Simulation summary

alpha-AgF2 [Pbca], sheet, 2 layers | r2SCAN+rVV10 | density of states within about 0.2 eV of the Fermi level 0.609 states/eV per atom
rhombohedral Cd₂NF(11-20) surface [R-3m], 3.5 Å thin film | LDA | surface energy 1.26 J/m2
CsCl-type VMn, neutral vanadium on the Mn site, 32-site supercell | LDA (remark: doubtful: the average over energy may be far from the value at the Fermi level itself, and can even change the other way) | density of states within about 0.4 eV of the Fermi level 0.549 states/eV per atom
SrCd, (110) film, about 11 Å thick | LDA (VWN) | calculated band gap 0.00 eV
Ta6CN2 [P312], neutral N interstitial, 27-atom cell, from the pure elements | LDA | formation energy -1.08 eV
Ga2Al2P3As [R3m] | PBEsol | lattice constant a 3.894 Å | lattice constant c 38.17 Å
trigonal GaAlN₂(11-20) surface [P3m1], 6.3 Å thin film | PBE | calculated smallest direct gap 2.166 eV
tetragonal WO₃ [P4/nmm], Cl substituting for O (next to 1 W), 1 out of 24 | PBE (remark: doubtful) | net spin moment of the cell 0.077 μB | largest spin moment on one atom 0.010 μB
orthorhombic W₂MoVS₈ [Pmm2], Nb substituting for W (site 2 of 2), 1 out of 4 | LDA | density of states within about 0.4 eV of the Fermi level 0.316 states/eV per atom | net spin moment of the cell 0.000 μB | largest spin moment on one atom 0.000 μB
monoclinic In₂GaAlSbAs₃ [Cm] | PET-OMAD-S (machine-learned potential) | formation energy -0.22 eV/atom
tetragonal Hf₇ZrC₈ [P4/mmm], S substituting for C (site 1 of 4), x_S = 6.25% | PBE | lattice constant a 4.691 Å | lattice constant c 9.381 Å | mean distance from the doped site to its 6 nearest neighbours 2.471 Å | change in volume per atom 2.358 %
Mo3CrN4 [P-6m2], neutral Mo vacancy (site 2 of 2), 32-atom cell | PBE (remark: doubtful) | density of states within about 0.4 eV of the Fermi level 0.533 states/eV per atom
tetragonal TiN [I4/mmm], S substituting for N, +0.75% biaxial strain in the (001) plane, 1/16 doping | PBEsol | lattice constant a 2.997 Å | lattice constant c 4.262 Å | mean distance from the doped site to its 6 nearest neighbours 2.302 Å | change in volume per atom 1.700 %
trigonal Sc₂Ge₂S₅ [P-3m1] | rev-vdW-DF2 | formation energy -1.26 eV/atom
rhombohedral Cd₅SeTe₄(010) surface [R3m], 6.8 Å thin film | LDA | calculated smallest direct gap 1.376 eV [measured: bulk Cd5SeTe4 (alloy, F-43m): band gap = 1.43 eV (photoluminescence)]
rhombohedral Sc₂SeTe₂ [R-3m], sheet, 3 monolayers | PBE+D2 | work function 5.09 eV
hexagonal Ta₂NbN₃ [P-6], C substituting for N, 1 out of 18 | PBE | substitution energy 1.28 eV
tetragonal LaSbTe(100) surface [P4/nmm], 11.1 Å thin film | LDA (remark: doubtful) | density of states within about 0.2 eV of the Fermi level 0.512 states/eV per atom
CsRbAu₂Se₂, (010) film, ca. 11 Å thick, in the ordered crystal's own setting | PBEsol | ionization potential 4.02 eV
hexagonal InGaSSe [P6₃mc] | HSE06@PBE | calculated band gap 1.62 eV
orthorhombic Sn₃Ge₂Pb(010) surface [Imm2], 6.7 Å thin film | PBEsol | density of states within about 0.2 eV of the Fermi level 0.341 states/eV per atom
2H-WSSe [P63mc] | r2SCAN+D3(BJ) | volume 19.2 Å³/atom
orthorhombic AlInGaPSb₂(110) surface [C222₁], 11.5 Å thin film | PET-OMAD-S (machine-learned potential) | surface energy 0.62 J/m2
δ-AuSn [P6₃/mmc] | PBEsol | volume 22.5 Å³/atom [measured: volume = 22.35 Å³/atom (diffraction)]
rhombohedral ScInAlGaO₆ [R3] | vdW-DF-cx | formation energy -2.64 eV/atom
tetragonal RuCuAl₄ [P4/nmm] | SevenNet-0 (machine-learned potential) | volume 16.8 Å³/atom
Ge5SiN8 [F-43m], neutral Ge vacancy (4-fold site), 28-atom cell, from the pure elements | PBE | formation energy 7.81 eV
LaTe₃, neutral Te monovacancy (6-fold site) in a sheet, 32-site supercell | PBE (remark: doubtful) | density of states within about 0.4 eV of the Fermi level 0.246 states/eV per atom
tetragonal Ni₃AuIn₂(100) surface [I4mm], 7.8 Å thin film | PBEsol | work function 4.53 eV
tetragonal Mg₂Zn(101) surface [I4/mmm], 15.5 Å thin film | PBE | surface energy 0.83 J/m2
half-Heusler ScPtSb [F-43m], neutral Sc monovacancy, 24-site supercell, all Δμ = 0 relative to the elemental phases | revPBE (remark: doubtful: it includes the strain energy of another functional's geometry) | formation energy 3.53 eV
tetragonal Sn₃Si [P-4m2] | PW91 | calculated band gap 0.00 eV